DFT results

We ran DFT (PBEsol) on Co3Sn2S2 (R-3m) (-0.5% biaxial strain in the (10-10) plane) (remark: doubtful: the smearing may have much effect on the result) and found that its magnetic moment per atom is 0.13 μ_B/atom. As measured, Co3Sn2S2 (R-3m) has a net moment of 0.129 μB/atom (roughly, at 2 K, by SQUID magnetometry, on a single crystal).
When rhombohedral Cd1 F6 Mo1 (#148) ((0001) in-plane biaxial strain of -1.6%) is calculated with LDA+SOC, the magnetic moment per atom is 0.25 μ_B/atom.
We ran r²SCAN+SOC on tetragonal Co2 Ga1 Ir2 Ti2 Zn1 (#115) and found that its magnetic moment per atom is 0.15 μ_B/atom.
We ran SCAN+rVV10 on monoclinic C6H14Cl4CoN2 (#14) and found that its magnetic moment per atom is 0.11 μ_B/atom.
When orthorhombic Co1 Fe1 Ni1 Pt1 (#47) (biaxially strained by +1% in the (001) plane, cell otherwise fixed) is calculated with DFT (PBEsol), the magnetic moment per atom is 1.40 μ_B/atom. In the lab, unstrained Fe0.25Co0.25Ni0.25Pt0.25 (alloy, Fm-3m) shows a saturation moment per atom of 1.456 μB (50 K, isothermal magnetization curve).
When rhombohedral Fe3 Ni1 Ta2 (#166) (parallel (FM) spin order) is calculated with DFT (PBEsol), the magnetic moment per atom is 0.49 μ_B/atom.
When tetragonal As1 Mn1 Sr1 (#129) (at p = 4.5 GPa) is calculated with DFT-LDA, the magnetic moment per atom is 0.60 μ_B/atom.
When Ca2Co2CuO5 (Amm2) (+1% biaxial strain in the (001) plane) is calculated with DFT (PBEsol), the magnetic moment per atom is 0.36 μ_B/atom.
When Hf3FeIr2 (P4/mmm) (-2.4% biaxial strain in the (001) plane) is calculated with DFT (r2SCAN) (remark: doubtful), the magnetic moment per atom is 0.27 μ_B/atom.
We ran hybrid DFT (HSE06) on tetragonal Ag4 Eu1 Mg2 (#139) and found that its magnetic moment per atom is 1.02 μ_B/atom.
We ran DFT (PBEsol) on rhombohedral Mn1 Pd1 S2 (#166) and found that its magnetic moment per atom is 0.49 μ_B/atom.
We ran rev-vdW-DF2 on trigonal S8 Ti1 V1 Zr2 (#164) (at p = 4 GPa) and found that its magnetic moment per atom is 0.08 μ_B/atom.
We ran DFT (r2SCAN) on rhombohedral Co3 Mg2 Ti2 (#160) (using the Ti2Co3Al2 cell parameters) and found that its magnetic moment per atom is 0.50 μ_B/atom.
We ran PBEsol+SOC on MnBiO4 (I41/amd) (spins up-up-down-down) and found that its magnetic moment per atom is 0.00 μ_B/atom.
When hexagonal FeGe (#191) is calculated with AM05, the magnetic moment per atom is 0.69 μ_B/atom. Measurements on FeGe (cubic B20, P213) find a saturation moment per atom of 0.5 μB.
When tetragonal Cr1 O1 (#131) is calculated with hybrid DFT (HSE06), the magnetic moment per atom is 0.00 μ_B/atom.
When CaCoS2O8 (C2/m) (spins 120° spiral) is calculated with hybrid DFT (HSE06), the magnetic moment per atom is 0.00 μ_B/atom.
We ran hybrid DFT (HSE06) on rhombohedral Fe1 O6 Sn2 Zn1 (#146) and found that its magnetic moment per atom is 0.40 μ_B/atom.
We ran rSCAN on cubic Co1 In1 Mn2 (#216) ((001) in-plane biaxial strain of +1.2%) (remark: doubtful) and found that its magnetic moment per atom is 0.46 μ_B/atom. When unstrained Co1 In1 Mn2 (F-43m) is measured, the saturation moment per atom is 0.475 μB (polycrystal, 5 K, SQUID).
When tetragonal Co1 Fe14 Pt1 (#139) is calculated with SCAN+rVV10, the magnetic moment per atom is 2.43 μ_B/atom.
When cubic Cu4 Fe1 Hf1 (#216) is calculated with DFT (r2SCAN), the magnetic moment per atom is 0.34 μ_B/atom.
We ran rev-vdW-DF2 on tetragonal C12H36Br2P4Tc (#121) and found that its magnetic moment per atom is 0.02 μ_B/atom.
When tetragonal ordered ScZr0.5Ti0.5Co2 (#123) ((100) in-plane biaxial strain of +1.2%) is calculated with DFT (PBEsol), the magnetic moment per atom is 0.26 μ_B/atom.
When monoclinic Cr2 S4 Zr1 (#12) (opposite spins on successive (001) layers) is calculated with vdW-DF2, the magnetic moment per atom is 0.00 μ_B/atom.